PET-MAD-S 1.6 (machine-learned potential) gives TaNbSe8 (space group P422) a GH of 35.72 GPa, a Hill-averaged Young's modulus of 84.17 GPa, a highest phonon frequency at q = 0 for the cell used in the calculation of 233.3 cm-1, an enthalpy of mixing ΔH_mix from the P4/mcc end members TaSe4 and NbSe4 of -0.956 meV per atom, a νH of 0.178 and a speed of sound (longitudinal, polycrystalline) of 3.736 km s⁻¹.

MACE-MPA-0 (machine-learned potential) gives cubic ordered BaZr0.5Ti0.5O3 (space group Fm-3m) a cell volume per atom of 14.2 Å³/atom.

PBEsol predicts that the (10-10) surface of TaMoN2 (space group P-3m1) (5.0 Å film) has a surface energy of 2.19 J m-2.

PBE gives a neutral oxygen vacancy defect (Vac_O) (next to 4 Zn) in trigonal ordered Cd0.5Zn0.5O (space group P3m1) (cell size N_atoms = 32) a mean radial displacement of the defect's first coordination shell (positive outward) of -0.040 angstrom and a displacement d_max of the most displaced host atom of 0.296 angstrom.

r2SCAN predicts that the neutral oxygen interstitial (O_i) in rhombohedral ordered Cd0.4Hg0.2Zn0.4S (space group R3m) (cell size N_atoms = 30) (remark: doubtful: the cell, or its vacuum, may be too small for this result) has a displacement d_max of the most displaced host atom of 1.022 angstrom.

PBE predicts that mercury incorporated on the aluminum sublattice (Hg_Al) in monoclinic AlVLi2O4 (space group P2/m) (substitution level 1/4) has a total magnetic moment per cell of 6.999 Bohr magnetons and a largest on-site spin moment of 1.609 Bohr magnetons.

r2SCAN+D4 gives a neutral lithium vacancy defect (Vac_Li) in rhombohedral GdLiSe2 (space group R-3m) (28 atoms per supercell, pure elements as reference) (remark: doubtful: it includes the strain energy of another functional's geometry) an E_f of 3.33 eV.

PBE gives CoNi3Si8 (space group Fmmm) an electronic DOS in a window of about ±0.4 eV centered on the Fermi energy of 0.208 states/eV per atom.

In the lab, the (110) surface of InP (F-43m) shows an electron affinity of 4.38 eV (single crystal, (110) face, photoelectric threshold minus gap). PBE+D3(BJ) predicts that zinc-blende indium phosphide(110) surface (space group F-43m) (thickness t = 6.2 Å) has a conduction band minimum below the vacuum level of 4.34 eV.

PBE predicts that a neutral Zn interstitial in Mg2CdZn2O5 (space group R3m) (30-atom cell, from the pure elements) has an E_f of 2.62 eV.

optB88-vdW predicts that cubic ordered BeSe0.75S0.25 (space group P-43m) (remark: doubtful) has a highest phonon frequency at q = 0 for the cell used in the calculation of 824.7 cm-1.

MACE-MPA-0+D3(BJ) (machine-learned potential) gives Ca3H2I4 (space group I4/mmm) a formation enthalpy of -1.29 eV atom⁻¹.

optB88-vdW predicts that silicon incorporated on the antimony sublattice (Si_Sb) (site 1 of 2) in monoclinic ordered Ga0.2Al0.8As0.6Sb0.4 (space group Cm) (substitution level 1/6) (remark: doubtful: it includes the strain energy of another functional's geometry) has a substitution energy of 0.82 eV.

LDA predicts that a free-standing 2D crystal of monoclinic SnHfSe2Te2 (space group Pm) (1 monolayer) has a cleavage energy of 0.24 J m-2.

HSE06 gives monoclinic Pb3Se2Te(010) surface (space group P21/m) (thickness t = 6.6 Å) a conduction band minimum below the vacuum level of 3.92 eV.

r2SCAN+rVV10 predicts that a sheet of Bi2Te3 (space group R-3m) (2 layers) has a cleavage energy of 0.30 J m-2.

PBEsol gives orthorhombic GaAgCa2(010) surface (space group Amm2) (thickness t = 6.1 Å) an electron work function of 3.22 eV.

PBEsol gives orthorhombic CoFeB2(010) surface (space group Pmc21) (thickness t = 7.8 Å) an average nearest-neighbor distance ⟨dNN⟩ of 1.911 angstrom, a slab thickness d between the centres of the outermost atoms of 6.728 angstrom and a separation of the closest pair of atoms of 1.709 angstrom.

PET-MAD-S 1.6 (machine-learned potential) predicts that MoW2C3 (space group R32) has a transverse wave speed cT in a polycrystalline solid of 3.995 km s⁻¹ and a Debye temperature from elastic constants of 601.4 K.

r2SCAN predicts that a neutral gallium vacancy defect (Vac_Ga) in trigonal ordered CuGa0.5Al0.5O2 (space group P-3m1) (32 atoms per supercell, pure elements as reference) (remark: doubtful: it includes the strain energy of another functional's geometry) has an E_f of 7.14 eV.

PBEsol predicts that diamond cubic silicon(110) surface (7.7 Å layer with hydrogen surface passivation) has a distance between the slab's top and bottom atomic planes, not counting H of 5.735 angstrom and a shortest distance between non-H atoms of 2.345 angstrom.

As measured, Na2Te (Fm-3m) has a volume of 32.42 Å³/atom (diffraction). MACE-MPA-0 (machine-learned potential) gives orthorhombic sodium telluride (space group Pnma) a cell volume per atom of 29.7 Å³/atom.

r2SCAN gives nitrogen incorporated on the carbon sublattice (N_C) in rhombohedral WHfCGe (space group R3m) (substitution level 1/7) a length of lattice vector a of 3.269 angstrom, a c of 18.88 angstrom, an average nearest-neighbor distance at the 6-coordinate dopant site of 2.227 angstrom and a change in cell volume per atom of -0.221 %.

LDA gives tetragonal Ga3AsSb2(100) surface (space group I-4m2) (thickness t = 4.2 Å) (remark: doubtful: it includes the strain energy of another functional's geometry) a surface energy of 0.57 J m-2.

MACE-MPA-0+D3(BJ) (machine-learned potential) predicts that a neutral Ga-on-Te antisite (site 1 of 3) in Ga4Te3Se (space group P3m1) (under +2.25% of biaxial strain in the (0001) plane, 32-atom cell, from the pure elements) has an E_f of 1.79 eV.

PBE predicts that a (101) slab of FeMn (~8 Å thick ({111} of the parent cubic lattice), outermost Mn replaced by Pt) (remark: doubtful: the cells may be in different spin or electronic states, so their differences needn't come from the stated change) has an electronic DOS in a window of about ±0.2 eV centered on the Fermi energy of 1.116 states/eV per atom.

PW91 gives orthorhombic PbK2PCl (space group Cmmm) (remark: doubtful: the k-mesh, or the interpolation on it, may be too coarse) a cell volume per atom of 34.6 Å³/atom.

PBE predicts that neutral antisite indium on the lithium sublattice (In_Li) (next to 4 In and 4 Li) in cubic InNiLi2 (space group F-43m) (32 atoms per supercell, pure elements as reference) (remark: doubtful: it includes the strain energy of another functional's geometry) has an E_f of 0.82 eV.

Experimentally, CuInSe2 (I-42d) has an ionisation energy of 5.65 eV (single crystal, (011) face, photoelectron spectroscopy). PBEsol predicts that rhombohedral copper indium diselenide(11-20) surface (space group R3m) (thickness t = 4.1 Å) has an IP of 5.32 eV.

PBE predicts that cubic indium monotelluride(001) surface (space group Fm-3m) (thickness t = 18.9 Å) has an average nearest-neighbor distance ⟨dNN⟩ of 3.098 angstrom, a slab thickness d between the centres of the outermost atoms of 16.60 angstrom and a separation of the closest pair of atoms of 3.037 angstrom.

LDA predicts that Al substituting for Si in SnSiO4 (space group Pc) (1 in 4) has an average nearest-neighbor distance at the 4-coordinate dopant site of 1.793 angstrom and a change in cell volume per atom of -1.463 %.

PBE predicts that orthorhombic AlCuPt(010) surface (space group Ima2) (thickness t = 13.1 Å) has an electronic DOS in a window of about ±0.2 eV centered on the Fermi energy of 0.328 states/eV per atom.